beta-Si3N4
functional: GFN1-xTB (tight binding)
electron effective mass: 1.25 m₀
measured: Si3N4 (amorphous): electron mass 0.5 m_e (film, approximate value)

Mg3Cd4SeTe6 (space group Cm, no. 8)
functional: PET-MAD-S 1.6 (machine-learned potential)
V/N: 34 Å3/atom

HfSSe (space group P3m1), -3.6% biaxial strain in the (0001) plane, other dimensions held
functional: rev-vdW-DF2
remark: without LO-TO splitting
ω_max(Γ): 319 cm⁻¹

Ge3Si (space group R-3m), +2% biaxial strain in the (0001) plane
functional: GFN1-xTB (tight binding)
V/N: 24 Å3/atom

In6As3SbP2 (space group P31m), -3% uniaxial strain along [0001], other dimensions held
functional: PBEsol
remark: doubtful: the gap is so narrow that the bands may be crossed or inverted
calculated minimum direct band gap: 0.070 eV

NbNiSi (space group P42/mmc)
functional: PBE
DOS within ~0.4 eV of E_F: 0.911 states/eV per atom
ΔE relative to the F-43m configuration: 283.7 meV atom⁻¹

ordered Si0.5Ge0.5 (space group Pm, no. 6), -1% [001] uniaxial strain
functional: GFN1-xTB (tight binding)
E(ε) − E(0): 0.767 meV atom⁻¹
uniaxial stress σ (positive in tension): -1.058 GPa

TiO2 (space group P3121, no. 152), -2% equibiaxial strain in (0001)
functional: PET-OMAD-S+D3(BJ) (machine-learned potential)
V/N: 16 Å3/atom
measured: unstrained TiO2 (P42/mnm): volume 10.41 Å³/atom (diffraction)